Calculated properties

formula & space group & case & theory & average volume per atom [Å³/atom] & experimental value \\
\hline
CuMnF4 & P-1 & - & r2SCAN+U & 11.5 & - \\
CmIrAl & Pnma & - & DFT-r2SCAN & 19.6 & - \\
SOCl2 & Pnma & - & r2SCAN+D4 & 23.6 & - \\
triclinic Cs$_{2}$KCoF$_{6}$ & P$\bar{1}$ & - & r2SCAN+U & 18.7 & - \\
A15 vanadium-gallium & Pm$\bar{3}$n & spin-paired calculation & DFT-PBE & 13.7 & - \\
orthorhombic Tl$_{2}$HfO$_{2}$F$_{2}$ & Cmmm & - & DFT-HSE06 & 19.5 & - \\
tetragonal NaBaN & P4/mmm & - & DFT-r2SCAN & 25.7 & - \\
orthorhombic MnMoCl$_{5}$ & C222$_{1}$ & - & r2SCAN+U+rVV10 & 24.9 & - \\
K2MnPdCl6 & P21/c & - & r2SCAN+U & 24.6 & - \\
orthorhombic Na$_{2}$AuTl & Pnma & spin-paired calculation & DFT-r2SCAN & 24.5 & - \\
orthorhombic CaScIr$_{4}$B$_{4}$ & F222 & - & DFT-r2SCAN & 14.3 & - \\
Li14Ba2Pt3 & R32 & - & DFT-r2SCAN & 19.8 & - \\
orthorhombic SrIrIn & Pnma & spin-paired calculation & DFT-r2SCAN & 23.8 & - \\
tetragonal Sr$_{3}$Fe$_{2}$O$_{5}$Cl$_{2}$ & I4/mmm & - & DFT-PBE & 16.0 & volume = 15.40 Å³/atom (diffraction) \\
monoclinic ScCrV$_{2}$O$_{6}$ & C2/c & - & DFT-PBE & 11.6 & - \\
orthorhombic Ca$_{3}$VN$_{3}$ & Cmcm & - & r2SCAN+rVV10 & 15.7 & volume = 16.02 Å³/atom (diffraction) \\
hexagonal Cs$_{3}$Sb$_{7}$ & P6$_{3}$mc & - & DFT-r2SCAN & 68.1 & - \\
Ta2CS2 & P3m1 & - & r2SCAN+rVV10 & 15.8 & - \\
tetragonal HgSnTeO$_{6}$ & P4$_{2}$nm & - & r2SCAN+rVV10 & 12.6 & - \\
cubic Li$_{2}$CdSb & Fm$\bar{3}$m & - & DFT-r2SCAN & 19.4 & - \\
orthorhombic CsAgBTe$_{2}$ & C222 & - & r2SCAN+rVV10 & 32.3 & - \\
RbLa2I5 & I4/mcm & - & r2SCAN+rVV10 & 38.0 & - \\
Cs2KYBr6 & C2/c & - & r2SCAN+rVV10 & 40.1 & - \\
hexagonal HfCo$_{2}$OsB$_{2}$ & P6/mmm & - & DFT-r2SCAN & 10.9 & - \\
Li3BiS3 & R3c & - & DFT-r2SCAN & 20.0 & - \\
cubic Rh$_{2}$ZrIn & Fm$\bar{3}$m & - & DFT-r2SCAN & 16.9 & - \\
triclinic NaAlSn$_{5}$ & P1 & - & DFT-PBE & 33.0 & - \\
tetragonal CsMg$_{4}$Sb$_{2}$P & P4/mmm & - & r2SCAN+rVV10 & 29.0 & - \\
rhombohedral CrVO$_{3}$ & R$\bar{3}$ & - & DFT-r2SCAN & 9.8 & - \\
Mn3(BF4)2F4 & C2 & - & r2SCAN+U & 12.5 & - \\
rhombohedral Na$_{2}$Ag$_{3}$SbO$_{8}$ & R$\bar{3}$ & - & DFT-r2SCAN & 14.0 & - \\
hexagonal SmIrBi & P$\bar{6}$2m & - & DFT-r2SCAN & 23.1 & - \\